First-principles data

[GGA-PBEsol] MgHg5S5Se (Cm): ΔHf = -0.39 eV/atom
[r2SCAN meta-GGA] YScO3 (Imma): calculated VBM–CBM gap = 4.20 eV [expt.: YScO3 (phase not stated): band gap = 5.8 eV (film, co-sputtered on Ge)]
[r²SCAN+rVV10] ordered Sr2TeBr1.5Cl0.5 (Cm) (remark: doubtful): conduction-band effective mass = 0.49 m_0
[SevenNet-l3i5 (machine-learned potential)] Mo2TaSi3 (Amm2): V/N = 14.7 A^3/atom
[PET-MAD-S 1.6 (machine-learned potential)] Ta5W (C2/m): V/N = 17.7 A^3/atom
[WC] rock-salt lead monotelluride, ε_[110] = +1.5%, uniaxial: strain-induced change in total energy = 1.118 meV per atom, uniaxial stress (+ tensile, − compressive) = 0.705 GPa
[HSE06+D3] nitrogen monosulfide (NS) (P2_1/c), under 3 GPa: crystal density = 2.531 g/cc, mean nearest-neighbour distance = 1.620 angstrom, min. S–1NN distance = 1.620 angstrom, longest S bond length in the first coordination shell = 1.626 angstrom, volumetric change = -17.03 % [expt.: NS (monoclinic, P21/c) at ambient pressure: density = 2.24 g/cm³ (291 K)]
[GGA-PBEsol] Na2RuO2Cl4 (I4/mmm) (remark: without LO-TO splitting): highest phonon wavenumber at q = 0 (without LO–TO splitting) = 890 cm⁻¹
[PET-OMAD-S+D3(BJ) (machine-learned potential)] Ga5Al2SbAs6 (R3m): Hill-averaged shear modulus GH = 35.68 GPa, E_Hill = 91.02 GPa, elastic constant C11 = 121.3 GPa, elastic constant C12 = 43.08 GPa, elastic constant C13 = 36.47 GPa, elastic constant C33 = 133.2 GPa
[GGA-PBEsol] Au2AgZn (P4/mmm) (remark: without LO-TO splitting): highest phonon wavenumber at q = 0 (without LO–TO splitting) = 179 cm⁻¹
[GGA-PBEsol] TiMoSb (I4mm): calculated VBM–CBM gap = 0.00 eV
[GGA-PBEsol] Cs2SrZn2SeS3 (Cm): V/N = 27.8 A^3/atom
[r²SCAN0] Sr2AlBiO6 (I4/m): calculated VBM–CBM gap = 3.56 eV
[HSE06 hybrid DFT] AgInSn2 (P4/mmm), +4.5% shear strain between [100] and [001] (remark: doubtful): strain-induced change in total energy = 2.155 meV per atom
[HSE06 hybrid DFT] SrFe2S4 (I4/m): net magnetic moment μ = 0.00 μ_B/atom
[GGA-PBEsol] Ti6Rh2MnCo3 (I4mm): DOS within ~0.4 eV of EF = 0.980 states/eV per atom, degree of spin polarisation around EF = 8.30 %, Hill-averaged shear modulus GH = 60.70 GPa, E_Hill = 164.7 GPa, highest phonon frequency at q = 0 for the cell used in the calculation = 303.7 cm⁻¹, maximum site-projected spin moment = 0.844 μB
[PBEsol+DMFT] Co4CuAgAl2 (Cmmm): max. long-lived d moment (PM state) = 0.906 μB, largest equal-time local magnetic moment of any d shell = 1.575 μB, effective mass enhancement = 2.875
[HSE06 hybrid DFT] KLiSnS2 (C2/m), under 1 GPa: lowest zone-center optical phonon frequency (negative if imaginary) = 32.75 cm⁻¹
[vdW-DF-cx] LiAgAl2Se3Te (P1): V/N = 25.6 A^3/atom
[DFT-LDA] ordered Ba0.75Sr0.25C2 (C2): V/N = 21.0 A^3/atom
[DFT-LDA] Hf2VIrO8 (Cmm2), lattice parameters set to Hf2NbIrO8 values: calculated VBM–CBM gap = 0.16 eV
[GGA-PBEsol] LiAg3TiSe4 (P-43m): calculated direct band gap = 1.622 eV
[GGA-PBEsol] CaIrCu (Imma), lattice parameters set to CaIrPd values: electron-phonon mass enhancement parameter λ = 0.632, mean free path of electrons at 300 K = 4.538 nm
[r2SCAN meta-GGA] GeC3 (Imm2): V/N = 8.7 A^3/atom
[WC] potassium calcium bromide (KCaBr3) (Cmcm), ε_biax = -2.25% in the (001) plane: V/N = 30.7 A^3/atom
[r²SCAN-L] RuTiAl (I4mm): DOS within ~0.4 eV of EF = 0.643 states/eV per atom, degree of spin polarisation around EF = 13.75 %, maximum site-projected spin moment = 0.566 μB, formation energy referenced to the I4/mmm phases of RuAl2 and RuTi2 = -45.55 meV per atom
[r2SCAN meta-GGA] LiCuGa2Se4 (I-4), ε_[110] = +0.75%, uniaxial: c-axis length = 11.00 angstrom, crystal density = 4.851 g/cc, mean nearest-neighbour distance = 2.432 angstrom, min. Ga–1NN distance = 2.419 angstrom, longest Ga bond length in the first coordination shell = 2.432 angstrom, mean transverse normal strain = -0.211 %
[HSE06 hybrid DFT] Pt2Fe5Pd (I4/mmm) (remark: doubtful: it relaxed to a cell whose proportions differ from the given one's by over 8%): V/N = 14.1 A^3/atom
[rVV10] Zr2SnS2Se4 (P3m1): V/N = 25.3 A^3/atom
[PET-MAD-S 1.6 (machine-learned potential)] thallium indium selenide (TlInSe2) (R3m): V/N = 27.2 A^3/atom [expt.: TlInSe2 (I4/mcm): volume = 27.77 Å³/atom (diffraction)]
[mBEEF] zinc aluminate spinel, ε_[111] = -0.75%, uniaxial: strain-induced change in total energy = 0.710 meV per atom, uniaxial stress (+ tensile, − compressive) = -2.753 GPa
[HSE06 hybrid DFT] RbKCaH4 (I4mm), +5.4% [001]/[100] shear strain: calculated VBM–CBM gap = 4.35 eV